DFT results

Crystal & Symmetry & Functional & Result & measured \\
\hline
Co2ZrSi6 & P-3m1 & PBEsol & volumetric mass density 4.849 g/cm³; mean NN distance 2.322 Å; lattice constant a 3.662 Å; c-axis length 11.14 Å; average distance from the Zr site to its 8 nearest neighbors 2.803 Å & - \\
hexagonal YLiSi & P-62m & PBEsol & volumetric mass density 3.521 g/cm³; mean NN distance 2.767 Å; lattice constant a 6.939 Å; c-axis length 4.206 Å; average distance from the Li site to its 12 nearest neighbors 2.997 Å & a = 7.023, c = 4.212 Å (X-ray diffraction) \\
cubic perovskite PbZrO3 & - & r2SCAN & volumetric mass density 7.982 g/cm³; mean NN distance 2.253 Å; lattice constant a 4.162 Å; d_min(Pb–any atom) 2.943 Å & density = 7.9826 g/cm³ (cubic perovskite, 520 K, X-ray density from lattice constant), a = 4.15 Å (cubic, 573 K) \\
Ga4Al2P3As3 & P3m1 & PBE & volumetric mass density 4.050 g/cm³; mean NN distance 2.421 Å; lattice constant a 3.964 Å; c-axis length 19.60 Å; average distance from the Ga site to its 4 nearest neighbors 2.437 Å & - \\